Computed values

According to r²SCAN, MgPdPt<sub>2</sub>O<sub>6</sub> (Cmmm) (T/K = 600) has a lattice thermal conductivity of 13 W/(m K), an isotopically pure lattice thermal conductivity of 13 W/(m K), a lattice thermal conductivity in 100 nm grains of 8.0 W/(m K), a lattice thermal diffusivity of 3.8 mm²/s, an isochoric heat capacity of 3.39 MJ/(m³ K) and a heat capacity weighted anharmonic linewidth percent of frequency of 2.5.
At the r²SCAN level, ZnAl2SiO6 (C2/c) (at 600 K) shows a lattice thermal conductivity of 2.7 W/(m K), an isotopically pure lattice thermal conductivity of 2.7 W/(m K), a lattice thermal conductivity in 100 nm grains of 2.4 W/(m K), a lattice thermal diffusivity of 1.1 mm²/s, an isochoric heat capacity of 2.48 MJ/(m³ K) and a heat capacity weighted anharmonic linewidth percent of frequency of 4.5.
According to r²SCAN, ZnInGaO<sub>4</sub> (indium gallium zinc oxide) (Cmcm) (T/K = 300) has a lattice thermal conductivity (a) of 16 W/(m K), a lattice thermal conductivity (b) of 16 W/(m K) and a lattice thermal conductivity (c) of 24 W/(m K).
At the r²SCAN level, KPt2S3 (R-3m) (at 300 K) shows a lattice thermal conductivity of 3.5 W/(m K), an isotopically pure lattice thermal conductivity of 3.5 W/(m K), a lattice thermal conductivity in 100 nm grains of 2.3 W/(m K), a lattice thermal diffusivity of 2.2 mm²/s, an isochoric heat capacity of 1.61 MJ/(m³ K) and a heat capacity weighted anharmonic linewidth percent of frequency of 1.3.
At the r²SCAN+rVV10 level, Ba<sub>3</sub>PtS<sub>2</sub> (Immm) (T/K = 600) shows a lattice thermal conductivity (a) of 1.6 W/(m K), a lattice thermal conductivity (b) of 2.0 W/(m K) and a lattice thermal conductivity (c) of 1.6 W/(m K).
At the r²SCAN+rVV10 level, Sr<sub>6</sub>Te<sub>3</sub>Se<sub>2</sub>S (C2/m) (T/K = 600) shows a lattice thermal conductivity of 2.6 W/(m K), an isotopically pure lattice thermal conductivity of 2.7 W/(m K), a lattice thermal conductivity in 100 nm grains of 2.0 W/(m K), a lattice thermal diffusivity of 2.1 mm²/s, an isochoric heat capacity of 1.25 MJ/(m³ K) and a heat capacity weighted anharmonic linewidth percent of frequency of 2.8.
According to r²SCAN, YMoN<sub>3</sub> (C2/c) (T/K = 600) has a lattice thermal conductivity of 3.2 W/(m K), an isotopically pure lattice thermal conductivity of 3.2 W/(m K), a lattice thermal conductivity in 100 nm grains of 2.7 W/(m K), a lattice thermal diffusivity of 1.3 mm²/s, an isochoric heat capacity of 2.53 MJ/(m³ K) and a heat capacity weighted anharmonic linewidth percent of frequency of 3.9.
According to r²SCAN+rVV10, Sr<sub>6</sub>P<sub>3</sub>N (R-3) (T/K = 300) has a lattice thermal conductivity of 2.4 W/(m K), an isotopically pure lattice thermal conductivity of 2.5 W/(m K), a lattice thermal conductivity in 100 nm grains of 1.6 W/(m K), a lattice thermal diffusivity of 2.0 mm²/s, an isochoric heat capacity of 1.25 MJ/(m³ K) and a heat capacity weighted anharmonic linewidth percent of frequency of 2.3.
At the r²SCAN+rVV10 level, CuGa<sub>2</sub>AsTe<sub>2</sub> (I-4m2) (T/K = 300) shows a lattice thermal conductivity (a) of 16 W/(m K), a lattice thermal conductivity (b) of 16 W/(m K) and a lattice thermal conductivity (c) of 9.8 W/(m K).
According to r²SCAN, CuAl<sub>3</sub>Se<sub>5</sub> (P1) (T/K = 600) has a lattice thermal conductivity of 2.6 W/(m K), an isotopically pure lattice thermal conductivity of 2.6 W/(m K), a lattice thermal conductivity in 100 nm grains of 1.5 W/(m K), a lattice thermal diffusivity of 1.5 mm²/s, an isochoric heat capacity of 1.72 MJ/(m³ K) and a heat capacity weighted anharmonic linewidth percent of frequency of 3.9.
At the r²SCAN+U level, TbFeO<sub>3</sub> (terbium orthoferrite) (Pnma) (T/K = 600) shows a lattice thermal conductivity (a) of 2.9 W/(m K), a lattice thermal conductivity (b) of 2.9 W/(m K) and a lattice thermal conductivity (c) of 3.1 W/(m K).
At the r²SCAN level, NaNbO<sub>2</sub> (P6<sub>3</sub>/mmc) (T/K = 600) shows a lattice thermal conductivity of 13 W/(m K), an isotopically pure lattice thermal conductivity of 13 W/(m K), a lattice thermal conductivity in 100 nm grains of 10 W/(m K), a lattice thermal diffusivity of 3.7 mm²/s, an isochoric heat capacity of 3.54 MJ/(m³ K) and a heat capacity weighted anharmonic linewidth percent of frequency of 2.0.
According to r²SCAN+rVV10, CdIn<sub>2</sub>SnAs<sub>4</sub> (I-42m) (T/K = 300) has a lattice thermal conductivity of 12 W/(m K), an isotopically pure lattice thermal conductivity of 12 W/(m K), a lattice thermal conductivity in 100 nm grains of 4.3 W/(m K), a lattice thermal diffusivity of 8.6 mm²/s, an isochoric heat capacity of 1.41 MJ/(m³ K) and a heat capacity weighted anharmonic linewidth percent of frequency of 1.1.
According to r²SCAN+U, Bi<sub>2</sub>CoRuO<sub>8</sub> (Cmmm) (T/K = 300) has a lattice thermal conductivity (a) of 13 W/(m K), a lattice thermal conductivity (b) of 11 W/(m K) and a lattice thermal conductivity (c) of 13 W/(m K).
According to r²SCAN+U, MgNiF<sub>6</sub> (R-3) (T/K = 600) has a lattice thermal conductivity of 4.8 W/(m K), an isotopically pure lattice thermal conductivity of 4.8 W/(m K), a lattice thermal conductivity in 100 nm grains of 4.0 W/(m K), a lattice thermal diffusivity of 1.4 mm²/s, an isochoric heat capacity of 3.52 MJ/(m³ K) and a heat capacity weighted anharmonic linewidth percent of frequency of 4.3.
According to r²SCAN+rVV10, SrIn<sub>2</sub>Se<sub>4</sub> (Cccm) (T/K = 300) has a lattice thermal conductivity (a) of 2.6 W/(m K), a lattice thermal conductivity (b) of 1.4 W/(m K) and a lattice thermal conductivity (c) of 1.4 W/(m K).
According to r²SCAN+U, orthorhombic lanthanum orthoferrite (T/K = 300) has a lattice thermal conductivity of 4.9 W/(m K), an isotopically pure lattice thermal conductivity of 5.0 W/(m K), a lattice thermal conductivity in 100 nm grains of 3.2 W/(m K), a lattice thermal diffusivity of 1.8 mm²/s, an isochoric heat capacity of 2.78 MJ/(m³ K) and a heat capacity weighted anharmonic linewidth percent of frequency of 2.9.
At the r²SCAN level, scheelite-type neodymium(III) arsenate (T/K = 600) shows a lattice thermal conductivity of 4.3 W/(m K), an isotopically pure lattice thermal conductivity of 4.3 W/(m K), a lattice thermal conductivity in 100 nm grains of 3.4 W/(m K), a lattice thermal diffusivity of 1.5 mm²/s, an isochoric heat capacity of 2.97 MJ/(m³ K) and a heat capacity weighted anharmonic linewidth percent of frequency of 2.5.
At the r²SCAN+U level, Ca<sub>2</sub>TaMoO<sub>6</sub> (P2<sub>1</sub>/c) (T/K = 600) shows a lattice thermal conductivity of 3.4 W/(m K), an isotopically pure lattice thermal conductivity of 3.4 W/(m K), a lattice thermal conductivity in 100 nm grains of 2.8 W/(m K), a lattice thermal diffusivity of 1.1 mm²/s, an isochoric heat capacity of 3.16 MJ/(m³ K) and a heat capacity weighted anharmonic linewidth percent of frequency of 4.5.
According to r²SCAN, monoclinic aluminium niobate (C2/m) (T/K = 600) has a lattice thermal conductivity of 7.9 W/(m K), an isotopically pure lattice thermal conductivity of 7.9 W/(m K), a lattice thermal conductivity in 100 nm grains of 5.4 W/(m K), a lattice thermal diffusivity of 2.5 mm²/s, an isochoric heat capacity of 3.17 MJ/(m³ K) and a heat capacity weighted anharmonic linewidth percent of frequency of 3.1.
According to r²SCAN, EuCdB<sub>5</sub>O<sub>10</sub> (P2<sub>1</sub>/c) (T/K = 300) has a lattice thermal conductivity of 3.0 W/(m K), an isotopically pure lattice thermal conductivity of 3.1 W/(m K), a lattice thermal conductivity in 100 nm grains of 2.3 W/(m K), a lattice thermal diffusivity of 1.3 mm²/s, an isochoric heat capacity of 2.42 MJ/(m³ K) and a heat capacity weighted anharmonic linewidth percent of frequency of 1.2.
At the r²SCAN+rVV10 level, Sr<sub>3</sub>InP<sub>3</sub> (Pnma) (T/K = 300) shows a lattice thermal conductivity (a) of 1.4 W/(m K), a lattice thermal conductivity (b) of 3.3 W/(m K) and a lattice thermal conductivity (c) of 1.7 W/(m K).
According to r²SCAN, Cu<sub>2</sub>ZnO<sub>3</sub> (Pmmn) (T/K = 300) has a lattice thermal conductivity of 11 W/(m K), an isotopically pure lattice thermal conductivity of 11 W/(m K), a lattice thermal conductivity in 100 nm grains of 6.8 W/(m K), a lattice thermal diffusivity of 3.3 mm²/s, an isochoric heat capacity of 3.32 MJ/(m³ K) and a heat capacity weighted anharmonic linewidth percent of frequency of 2.1.
According to r²SCAN, AlIrF<sub>6</sub> (R-3) (T/K = 600) has a lattice thermal conductivity of 8.4 W/(m K), an isotopically pure lattice thermal conductivity of 8.4 W/(m K), a lattice thermal conductivity in 100 nm grains of 6.3 W/(m K), a lattice thermal diffusivity of 2.5 mm²/s, an isochoric heat capacity of 3.41 MJ/(m³ K) and a heat capacity weighted anharmonic linewidth percent of frequency of 3.2.
According to r²SCAN+rVV10, BAsO3 (P21/c) (at 300 K) has a lattice thermal conductivity of 1.9 W/(m K), an isotopically pure lattice thermal conductivity of 1.9 W/(m K), a lattice thermal conductivity in 100 nm grains of 1.6 W/(m K), a lattice thermal diffusivity of 0.91 mm²/s, an isochoric heat capacity of 2.09 MJ/(m³ K) and a heat capacity weighted anharmonic linewidth percent of frequency of 2.5.
At the r²SCAN level, Mg<sub>2</sub>NF (I4<sub>1</sub>/amd) (T/K = 600) shows a lattice thermal conductivity of 6.6 W/(m K), an isotopically pure lattice thermal conductivity of 6.7 W/(m K), a lattice thermal conductivity in 100 nm grains of 4.6 W/(m K), a lattice thermal diffusivity of 1.9 mm²/s, an isochoric heat capacity of 3.53 MJ/(m³ K) and a heat capacity weighted anharmonic linewidth percent of frequency of 5.3.
According to r²SCAN+rVV10, La2TeS2 (P-3m1) (at 300 K) has a lattice thermal conductivity (a) of 4.6 W/(m K), a lattice thermal conductivity (b) of 4.6 W/(m K) and a lattice thermal conductivity (c) of 5.4 W/(m K).
According to r²SCAN+U, K<sub>2</sub>Mn<sub>3</sub>V<sub>2</sub>O<sub>8</sub>(CO<sub>3</sub>) (P6<sub>3</sub>/m) (T/K = 600) has a lattice thermal conductivity of 1.4 W/(m K), an isotopically pure lattice thermal conductivity of 1.4 W/(m K), a lattice thermal conductivity in 100 nm grains of 1.3 W/(m K), a lattice thermal diffusivity of 0.52 mm²/s, an isochoric heat capacity of 2.72 MJ/(m³ K) and a heat capacity weighted anharmonic linewidth percent of frequency of 6.9.
At the r²SCAN level, ErPO<sub>4</sub> (erbium orthophosphate) (I4<sub>1</sub>/amd) (T/K = 300) shows a lattice thermal conductivity of 16 W/(m K), an isotopically pure lattice thermal conductivity of 16 W/(m K), a lattice thermal conductivity in 100 nm grains of 8.6 W/(m K), a lattice thermal diffusivity of 6.8 mm²/s, an isochoric heat capacity of 2.36 MJ/(m³ K) and a heat capacity weighted anharmonic linewidth percent of frequency of 1.1. Measurements on it find a thermal conductivity of 12.01 W/(m K) (polycrystal, 98% dense, 293 K, from thermal diffusivity and specific heat).
At the r²SCAN+rVV10 level, Cu<sub>2</sub>CdGeTe<sub>2</sub>Se<sub>2</sub> (C2) (T/K = 300) shows a lattice thermal conductivity (a) of 3.6 W/(m K), a lattice thermal conductivity (b) of 3.8 W/(m K) and a lattice thermal conductivity (c) of 4.0 W/(m K).
According to r²SCAN+U, 1:2 ordered perovskite barium cobalt niobate (T/K = 600) has a lattice thermal conductivity (a) of 2.8 W/(m K), a lattice thermal conductivity (b) of 2.8 W/(m K) and a lattice thermal conductivity (c) of 2.4 W/(m K).
At the r²SCAN+rVV10 level, SrAl<sub>2</sub>Te<sub>4</sub> (P4/nbm) (T/K = 300) shows a lattice thermal conductivity (a) of 1.5 W/(m K), a lattice thermal conductivity (b) of 1.5 W/(m K) and a lattice thermal conductivity (c) of 3.2 W/(m K).